DFT results

With PBEsol, we obtain for BPSe4 (space group I-4) an elastic constant C13 of 28.43 GPa, an elastic constant C33 of 51.18 GPa, an elastic constant C44 of 33.73 GPa, a Poisson's ratio (Hill average) of 0.226, a longitudinal speed of sound in a polycrystal of 3.593 km/s and a transverse speed of sound in a polycrystal of 2.139 km/s.
Calculations on KYO2 (space group R-3m) with PBEsol yield an elastic constant C13 of 35.91 GPa, an elastic constant C33 of 144.8 GPa, an elastic constant C44 of 36.17 GPa, a Poisson's ratio (Hill average) of 0.245, a longitudinal speed of sound in a polycrystal of 6.159 km/s and a transverse speed of sound in a polycrystal of 3.579 km/s.
With PBEsol, we obtain for MgZnSe2 (space group P3m1) an elastic constant C13 of 37.17 GPa, an elastic constant C33 of 95.67 GPa, an elastic constant C44 of 15.45 GPa, a Poisson's ratio (Hill average) of 0.344, a longitudinal speed of sound in a polycrystal of 4.362 km/s and a transverse speed of sound in a polycrystal of 2.126 km/s.
Calculations on YInN2 (space group P-4m2) with PBE yield an elastic constant C13 of 98.29 GPa, an elastic constant C33 of 131.6 GPa, an elastic constant C44 of 44.64 GPa, a Poisson's ratio (Hill average) of 0.361, a longitudinal speed of sound in a polycrystal of 5.330 km/s and a transverse speed of sound in a polycrystal of 2.485 km/s.
With PBEsol, we obtain for GaAlN2 (space group P3m1) an elastic constant C13 of 98.33 GPa, an elastic constant C33 of 381.0 GPa, an elastic constant C44 of 96.96 GPa, a Poisson's ratio (Hill average) of 0.260, a Vickers hardness (empirical estimate) of 16.93 GPa and a longitudinal speed of sound in a polycrystal of 8.545 km/s.
Calculations on Mo2CAl (space group P-6m2) with r2SCAN yield an elastic constant C13 of 123.3 GPa, an elastic constant C33 of 409.4 GPa, an elastic constant C44 of 167.1 GPa, a Drude plasma energy (mean over directions) of 4.379 eV, a Drude plasma energy (in the basal plane) of 5.075 eV and a Drude plasma energy (along c) of 2.453 eV.
Calculations on SbAuPdSn (space group P3m1) with PBEsol yield an elastic constant C13 of 74.47 GPa, an elastic constant C33 of 184.8 GPa, an elastic constant C44 of 33.90 GPa, a Drude plasma energy (mean over directions) of 6.454 eV, a Drude plasma energy (in the basal plane) of 6.876 eV and a Drude plasma energy (along c) of 5.515 eV.
Calculations on Mo2CSi (space group P-6m2) with r2SCAN yield an elastic constant C13 of 184.2 GPa, an elastic constant C33 of 541.7 GPa, an elastic constant C44 of 206.3 GPa, a Drude plasma energy (mean over directions) of 3.972 eV, a Drude plasma energy (in the basal plane) of 3.488 eV and a Drude plasma energy (along c) of 4.796 eV.
With PBEsol, we obtain for RhNiAl2 (space group P4/mmm) an elastic constant C13 of 161.8 GPa, an elastic constant C33 of 245.4 GPa, an elastic constant C44 of 123.1 GPa, a Drude plasma energy (mean over directions) of 5.331 eV, a Drude plasma energy (in the basal plane) of 5.375 eV and a Drude plasma energy (along c) of 5.241 eV.
With r2SCAN, we obtain for Al2AsP (space group R-3m) an elastic constant C13 of 61.50 GPa, an elastic constant C33 of 168.7 GPa, an elastic constant C44 of 59.66 GPa, a Drude plasma energy (mean over directions) of 5.005 eV, a Drude plasma energy (in the basal plane) of 5.159 eV and a Drude plasma energy (along c) of 4.682 eV.
With PBEsol, we obtain for YScGaN3 (space group P3m1) an elastic constant C13 of 100.6 GPa, an elastic constant C33 of 378.6 GPa, an elastic constant C44 of 79.84 GPa, a Poisson's ratio (Hill average) of 0.318, a longitudinal speed of sound in a polycrystal of 7.192 km/s and a transverse speed of sound in a polycrystal of 3.718 km/s.
With LDA, we obtain for Ba2PI (space group R-3m) an elastic constant C13 of 23.38 GPa, an elastic constant C33 of 45.73 GPa, an elastic constant C44 of 21.64 GPa, a Poisson's ratio (Hill average) of 0.276, a longitudinal speed of sound in a polycrystal of 3.388 km/s and a transverse speed of sound in a polycrystal of 1.885 km/s.
With PBEsol, we obtain for NbCo2Al (space group P4/mmm) an elastic constant C13 of 158.3 GPa, an elastic constant C33 of 318.1 GPa, an elastic constant C44 of 125.7 GPa, a Drude plasma energy (mean over directions) of 5.318 eV, a Drude plasma energy (in the basal plane) of 5.281 eV and a Drude plasma energy (along c) of 5.391 eV.
Calculations on TiIr3 (space group I4/mmm) with PBEsol yield an elastic constant C13 of 229.1 GPa, an elastic constant C33 of 508.4 GPa, an elastic constant C44 of 228.6 GPa, a Drude plasma energy (mean over directions) of 5.124 eV, a Drude plasma energy (in the basal plane) of 5.109 eV and a Drude plasma energy (along c) of 5.152 eV.
When Ti (P6/mmm) is measured, the C13 is 60.8 GPa (300 K, measured polycrystal stiffness), the C33 is 228.4 GPa (300 K, measured polycrystal stiffness) and the C44 is 70.5 GPa (300 K, measured polycrystal stiffness). When Ti (P63/mmc) is measured, the plasma energy is 2.52 eV (Drude fit by eye to infrared optical constants). With r2SCAN, we obtain for ω-titanium an elastic constant C13 of 52.48 GPa, an elastic constant C33 of 269.6 GPa, an elastic constant C44 of 64.84 GPa, a Drude plasma energy (mean over directions) of 2.704 eV, a Drude plasma energy (in the basal plane) of 2.665 eV and a Drude plasma energy (along c) of 2.780 eV.
Calculations on TaWC (space group P3m1) with PBEsol yield an elastic constant C13 of 195.1 GPa, an elastic constant C33 of 549.2 GPa, an elastic constant C44 of 165.3 GPa, a Drude plasma energy (mean over directions) of 5.761 eV, a Drude plasma energy (in the basal plane) of 5.534 eV and a Drude plasma energy (along c) of 6.191 eV.
As measured, Ru (P63/mmc) at ambient pressure has a C13 of 175 GPa (single crystal, 295 K, picosecond acoustics), a C33 of 624 GPa and a transverse speed of sound of 3668 m/s (polycrystal, 293 K). As measured, Ru (hcp, P63/mmc) at ambient pressure has a Poisson's ratio of 0.25 and a longitudinal speed of sound of 6530 m/s (293 K). As measured, Ru (hexagonal, P63/mmc) at ambient pressure has a C44 of 189.2 GPa (single crystal, 293 K, ultrasonic). Calculations on hexagonal close-packed elemental ruthenium (at 4.5 gigapascals) with PBEsol yield an elastic constant C13 of 207.2 GPa, an elastic constant C33 of 739.0 GPa, an elastic constant C44 of 214.5 GPa, a Poisson's ratio (Hill average) of 0.249, a longitudinal speed of sound in a polycrystal of 7.237 km/s and a transverse speed of sound in a polycrystal of 4.185 km/s.
With PBEsol, we obtain for AlB2P2As (space group I-4m2) an elastic constant C13 of 74.36 GPa, an elastic constant C33 of 248.0 GPa, an elastic constant C44 of 99.13 GPa, a Poisson's ratio (Hill average) of 0.212, a Vickers hardness (empirical estimate) of 13.30 GPa and a longitudinal speed of sound in a polycrystal of 8.390 km/s.
Calculations on Ti2RuMo (space group P4/mmm) with PBEsol yield an elastic constant C13 of 136.8 GPa, an elastic constant C33 of 341.6 GPa, an elastic constant C44 of 75.27 GPa, a Poisson's ratio (Hill average) of 0.327, a longitudinal speed of sound in a polycrystal of 6.210 km/s and a transverse speed of sound in a polycrystal of 3.150 km/s.
Calculations on zinc silicon nitride (space group P3m1) with PBEsol yield an elastic constant C13 of 92.95 GPa, an elastic constant C33 of 405.2 GPa, an elastic constant C44 of 73.65 GPa, a Poisson's ratio (Hill average) of 0.282, a longitudinal speed of sound in a polycrystal of 8.032 km/s and a transverse speed of sound in a polycrystal of 4.428 km/s.
With PBEsol, we obtain for NaNCO (space group R3m) (biaxially strained by +2% in the (0001) plane) an elastic constant C13 of 17.62 GPa, an elastic constant C33 of 80.29 GPa, an elastic constant C44 of 1.90 GPa, an energy relative to the unstrained cell of 1.008 meV/atom, a mean in-plane stress, positive in tension of 0.719 GPa and a Poisson's ratio (Hill average) of 0.380.
Calculations on TaAl2 (space group P6/mmm) with PBEsol yield an elastic constant C13 of 84.29 GPa, an elastic constant C33 of 331.6 GPa, an elastic constant C44 of 88.86 GPa, a Poisson's ratio (Hill average) of 0.338, a longitudinal speed of sound in a polycrystal of 5.162 km/s and a transverse speed of sound in a polycrystal of 2.554 km/s.
With PBEsol, we obtain for HfWN (space group P3m1) an elastic constant C13 of 185.6 GPa, an elastic constant C33 of 470.6 GPa, an elastic constant C44 of 129.4 GPa, a Drude plasma energy (mean over directions) of 5.090 eV, a Drude plasma energy (in the basal plane) of 4.894 eV and a Drude plasma energy (along c) of 5.461 eV.
Calculations on Ta2RuCu (space group I4/mmm) with r2SCAN yield an elastic constant C13 of 189.7 GPa, an elastic constant C33 of 338.6 GPa, an elastic constant C44 of 108.9 GPa, a Drude plasma energy (mean over directions) of 5.740 eV, a Drude plasma energy (in the basal plane) of 5.841 eV and a Drude plasma energy (along c) of 5.535 eV.
With PBEsol, we obtain for WTa2Pt (space group P4/mmm) an elastic constant C13 of 236.4 GPa, an elastic constant C33 of 333.8 GPa, an elastic constant C44 of 112.0 GPa, a Drude plasma energy (mean over directions) of 5.068 eV, a Drude plasma energy (in the basal plane) of 5.008 eV and a Drude plasma energy (along c) of 5.188 eV.
Measurements on unstrained ZnO (P63mc) find a C13 of 106.1 GPa (300 K), a C33 of 210.9 GPa (single crystal, 300 K) and a Poisson's ratio of 0.34. Measurements on unstrained ZnO (hexagonal, P63mc) find a C44 of 42.47 GPa (single crystal, 298 K). With PBEsol, we obtain for wurtzite zinc monoxide (space group P6_3mc) (biaxially strained by -0.75% in the (0001) plane) an elastic constant C13 of 116.5 GPa, an elastic constant C33 of 230.8 GPa, an elastic constant C44 of 33.78 GPa, an energy relative to the unstrained cell of 1.251 meV/atom, a mean in-plane stress, positive in tension of -1.575 GPa and a Poisson's ratio (Hill average) of 0.382.
Calculations on HfNbN (space group P3m1) with PBEsol yield an elastic constant C13 of 127.2 GPa, an elastic constant C33 of 429.0 GPa, an elastic constant C44 of 108.6 GPa, a Drude plasma energy (mean over directions) of 2.615 eV, a Drude plasma energy (in the basal plane) of 2.444 eV and a Drude plasma energy (along c) of 2.925 eV.
With PBEsol, we obtain for TaWN (space group P3m1) an elastic constant C13 of 287.5 GPa, an elastic constant C33 of 454.0 GPa, an elastic constant C44 of 121.0 GPa, a Drude plasma energy (mean over directions) of 7.281 eV, a Drude plasma energy (in the basal plane) of 6.872 eV and a Drude plasma energy (along c) of 8.038 eV.
Calculations on TaMo2 (space group I4/mmm) with r2SCAN yield an elastic constant C13 of 158.2 GPa, an elastic constant C33 of 429.8 GPa, an elastic constant C44 of 100.6 GPa, a Drude plasma energy (mean over directions) of 6.941 eV, a Drude plasma energy (in the basal plane) of 7.185 eV and a Drude plasma energy (along c) of 6.425 eV.
With PBEsol, we obtain for InAlP2 (space group P3m1) (biaxially strained by +0.8% in the (0001) plane) an elastic constant C13 of 37.87 GPa, an elastic constant C33 of 147.8 GPa, an elastic constant C44 of 30.52 GPa, an energy relative to the unstrained cell of 1.441 meV/atom, a mean in-plane stress, positive in tension of 1.254 GPa and a Poisson's ratio (Hill average) of 0.281.
With r2SCAN, we obtain for TaCo2Al (space group P4/mmm) an elastic constant C13 of 151.6 GPa, an elastic constant C33 of 347.9 GPa, an elastic constant C44 of 128.7 GPa, a Poisson's ratio (Hill average) of 0.292, a longitudinal speed of sound in a polycrystal of 5.777 km/s and a transverse speed of sound in a polycrystal of 3.129 km/s.
With PBEsol, we obtain for TiSiC2 (space group P3m1) an elastic constant C13 of 136.3 GPa, an elastic constant C33 of 189.6 GPa, an elastic constant C44 of 71.58 GPa, a Poisson's ratio (Hill average) of 0.310, a longitudinal speed of sound in a polycrystal of 8.864 km/s and a transverse speed of sound in a polycrystal of 4.648 km/s.